Sr<sub>2</sub>PbSnO<sub>6</sub> (space group P2<sub>1</sub>/c, no. 14), P = 4 GPa; HSE; calculated direct band gap: 2.587 eV
SiP (space group R3m, no. 160), under uniaxial strain of +2% in the [1-100] direction; M06-SX; calculated direct band gap: 2.550 eV [expt.: unstrained SiP (Cmc21): band gap = 1.71 eV]
Li<sub>2</sub>SrI<sub>4</sub> (space group C2/m, no. 12); GW (G0W0@r²SCAN); calculated direct band gap: 6.333 eV
RbIn<sub>2</sub>ClBr<sub>2</sub> (space group I4/mmm, no. 139); WC; calculated direct band gap: 1.732 eV
BSi<sub>2</sub>As (space group I-42d, no. 122), +1.5% biaxial strain in (001), no Poisson relaxation; evGW0@r²SCAN; calculated direct band gap: 0.683 eV
Cd2Zn5STe6 (space group R3m); GGA-PBEsol; calculated direct band gap: 0.215 eV
LiBaP (space group P6<sub>3</sub>/mmc, no. 194); evGW0@r²SCAN; calculated direct band gap: 1.844 eV
Cd2ZnSeTe2 (space group Imm2); HISS+SOC; calculated direct band gap: 1.565 eV